Calculated properties

Ta55Sb8Se10 [I4/mmm] by r2SCAN -> density 13.62 g cm⁻³, formation energy ΔE$_{cp}$ relative to the most competing phases 51 meV/atom, cohesion energy 6.88 eV per atom, DOS at E$_{F}$ 0.60 per eV per atom
Ba$_{2}$Be$_{2}$C$_{3}$N$_{8}$Sr$_{2}$ [P4/mbm] by an estimate of Ce³⁺'s light (PBEsol ΔSCF and a learned potential's force constants, scaled to measurement) -> estimated Ce³⁺ 5d→4f emission energy 2.24 eV
cuprous telluride [P-3m1] by LDA -> density 8.07 g cm⁻³, formation energy ΔE$_{cp}$ relative to the most competing phases 35 meV/atom, DOS at E$_{F}$ 0.27 per eV per atom [experiment: Cu2Te (hexagonal, P6/mmm): density 7.27 g/cm³]
CoSi$_{2}$Y [Cmcm], (111) surface plane, nonmagnetic calculation by r2SCAN -> γ$_{surf}$ 1.63 J m⁻²